Calculated properties

1. hexagonal TaSi2: PET-MAD-S 1.6 (machine-learned potential) cell volume per atom 14.2 Å3/atom; vs measured: volume = 14.47 Å³/atom (diffraction)